Calculated properties

Within DFT (r2SCAN), S on the N site (next to 2 Nb and 4 Ta) in TaNb<sub>2</sub>CN<sub>2</sub> (space group I4mm, No. 107) (sublattice concentration 1/10) is found to have a cell parameter a of 3.181 Å, a cell length c of 13.43 Å, a mean dopant–neighbour distance over the 6 closest atoms of 2.502 Å and a volumetric strain based on volume per atom of 3.215 %.
Within PW91, WGe (space group P2<sub>1</sub>3, No. 198) is found to have a density of states within about 0.4 eV of the Fermi energy of 0.601 states/eV per atom.
Within DFT (PBE), Zn<sub>3</sub>SO<sub>2</sub> (space group Cmc2<sub>1</sub>, No. 36) is found to have a mean atomic volume of 14.6 Å^3/atom.
Within PBE+D3(BJ), Mo2V2Se3Te5 (space group Pm) is found to have a mean atomic volume of 21.8 Å^3/atom.
Within PET-OMAD-S (machine-learned potential), the (11-20) face of ordered Ge<sub>2.5</sub>Si<sub>0.5</sub>C (space group P3m1, No. 156) (thickness t = 5.4 Å) is found to have a surface formation energy of 0.79 J/m².
Within DFT (r2SCAN), the (0001) face of ilmenite-type MgGeO<sub>3</sub> (space group R-3, No. 148) (thickness t = 9.2 Å) (remark: doubtful: it includes the strain energy of another functional's geometry) is found to have a surface formation energy of 1.15 J/m².
Within PBE+rVV10L, Cu2InAl3 (space group Fmm2) is found to have a density of states within about 0.2 eV of the Fermi energy of 0.350 states/eV per atom.
Within SevenNet-l3i5 (machine-learned potential), O on the N site (next to 1 In and 5 Sc) in ordered Sc<sub>0.75</sub>In<sub>0.25</sub>N (space group P4/mmm, No. 123) (sublattice concentration 1/16) is found to have a substitutional energy of -2.87 eV.
A neutral V$_{O}$ center (next to 1 Al and 1 Ga) in In$_{2}$GaAlO$_{6}$ (space group R3, #146) (40-atom cell, from the pure elements) was studied in SevenNet-0 (machine-learned potential), where its formation enthalpy equals 4.62 eV.
Within RPBE, the (110) face of CoMnTi<sub>2</sub> (space group P4/mmm, No. 123) (thickness t = 8.4 Å) is found to have a density of states within about 0.2 eV of the Fermi energy of 0.783 states/eV per atom, a spin polarization near the Fermi level of -35.16 % and a max. atomic spin moment m<sub>s</sub> of 2.439 Bohr magnetons.
KCsNO<sub>8</sub>Br (space group F222, No. 22) was studied in DFT (PBE), where its cell parameter a equals 7.920 Å, its cell parameter along the b axis equals 7.920 Å, its cell length c equals 14.21 Å, its D<sub>calc</sub> equals 2.936 g/cc, its mean distance to the closest neighbouring atom equals 1.773 Å and its mean Cs–neighbor distance (12 nearest neighbors) equals 3.272 Å.
Within DFT-LDA, the (110) face of ZrTiCN (space group P4/mmm, No. 123) (thickness t = 4.5 Å) is found to have a density of states within about 0.2 eV of the Fermi energy of 0.372 states/eV per atom.
Within DFT (PBEsol), Zn on the Al site (site 1 of 2) in AlGaInP<sub>3</sub> (space group P3m1, No. 156) (sublattice concentration 1/6) is found to have a cell parameter a of 3.941 Å, a cell length c of 19.45 Å, a mean dopant–neighbour distance over the 4 closest atoms of 2.366 Å and a volumetric strain based on volume per atom of -0.451 %.
W<sub>2</sub>ZrHfN<sub>4</sub>O<sub>4</sub> (space group Cm, No. 8) was studied in BLYP (remark: doubtful: it includes the strain energy of another functional's geometry), where its E<sub>f</sub> equals -2.00 eV atom⁻¹.
The (010) surface of HfZrTiN3 (space group Imm2) (8.9 Å film) was studied in DFT (PBEsol), where its density of states within about 0.2 eV of the Fermi energy equals 0.451 states/eV per atom.
Substitutional Sb in trigonal Se (space group P3<sub>2</sub>21, No. 154) (sublattice concentration 1/27) was studied in PBE+D3(BJ) (remark: doubtful), where its substitutional energy equals -0.14 eV.
Within HSE06+D3(BJ), neutral interstitial Li in schafarzikite-type ZnSb<sub>2</sub>O<sub>4</sub> (calculated in a cell of 28 atoms) is found to have a calculated max. energy gap near E<sub>F</sub> of 2.624 eV.
Within DFT (PBEsol), the (010) surface of SiGe (space group Imm2) (12.9 Å film, hydrogen-capped) is found to have a distance between the slab's top and bottom atomic planes, not counting H of 10.46 Å and a closest contact distance among atoms other than hydrogen of 2.339 Å.
Within DFT (PBEsol), a (001) slab of MnMgGe (thickness ~13 Å, Al replacing the outermost Mg atoms) (remark: doubtful) is found to have a density of states within about 0.2 eV of the Fermi energy of 0.556 states/eV per atom and a spin polarization near the Fermi level of -0.33 %.
Within DFT (PBEsol), a neutral Pd-on-Cu antisite in Pd3Cu (space group I4/mmm) (32-atom cell, Pd-rich) is found to have a formation enthalpy of 0.07 eV.
Within DFT (PBE), the (100) face of TiHfSr<sub>2</sub>O<sub>6</sub> (space group I4/m, No. 87) (thickness t = 8.5 Å) is found to have an EA of 3.08 eV.
The (110) face of LaNaO<sub>2</sub> (space group I4<sub>1</sub>/amd, No. 141) (thickness t = 5.1 Å) was studied in DFT (PBE), where its EA equals 1.91 eV.
Within PET-OMat-S (machine-learned potential), NiCo<sub>5</sub>Fe<sub>4</sub>Ru<sub>2</sub> (space group I4/mmm, No. 139) is found to have a compression modulus of 169 GPa.
Within DFT (PBE), the (11-20) face of ordered Mg<sub>0.5</sub>Cd<sub>0.5</sub>Te (space group R3m, No. 160) (thickness t = 7.0 Å) is found to have a surface formation energy of 0.28 J/m².
Within PET-OMAD-S (machine-learned potential), the (110) face of alpha-BiLi (thickness t = 11.8 Å) is found to have a surface formation energy of 0.44 J/m².
Within DFT (PBEsol), the (010) face of PbCaF<sub>4</sub> (space group P2<sub>1</sub>/m, No. 11) (thickness t = 5.6 Å) is found to have a mean distance to the closest neighbouring atom of 2.275 Å, a slab thickness d between the centres of the outermost atoms of 4.751 Å and a minimum distance between any two atoms of 2.134 Å.
CaCdSbI (space group Pmm2) was studied in PET-OMat-S+D3(BJ) (machine-learned potential), where its mean atomic volume equals 41.6 Å^3/atom.
Within rVV10, a neutral W-on-Te antisite defect in MoWS<sub>2</sub>Te<sub>2</sub> (space group P-6m2, No. 187) (calculated in a cell of 24 atoms) (remark: doubtful) is found to have a total magnetization of the cell of 0.232 Bohr magnetons and a max. atomic spin moment m<sub>s</sub> of 0.045 Bohr magnetons.
Within DFT (PBE), the (0001) face of D019 SnTi<sub>3</sub> (space group P6<sub>3</sub>/mmc, No. 194) (thickness t = 7.1 Å) is found to have a mean distance to the closest neighbouring atom of 2.869 Å, a slab thickness d between the centres of the outermost atoms of 5.277 Å and a minimum distance between any two atoms of 2.847 Å.
The (10-10) face of greenockite (CdS) (thickness t = 3.6 Å) was studied in DFT (PBEsol), where its EA equals 3.77 eV. Measurements on CdS (P63mc) find an electron affinity of 4.8 eV (single crystal, photoemission).
Within DFT (PBEsol), the (001) face of PdSeS (space group P2<sub>1</sub>/c, No. 14) (thickness t = 11.6 Å) is found to have a density of states within about 0.2 eV of the Fermi energy of 0.277 states/eV per atom.
Within DFT (r2SCAN), In5P4As (space group R3m) is found to have an E<sub>f</sub> of -0.38 eV atom⁻¹.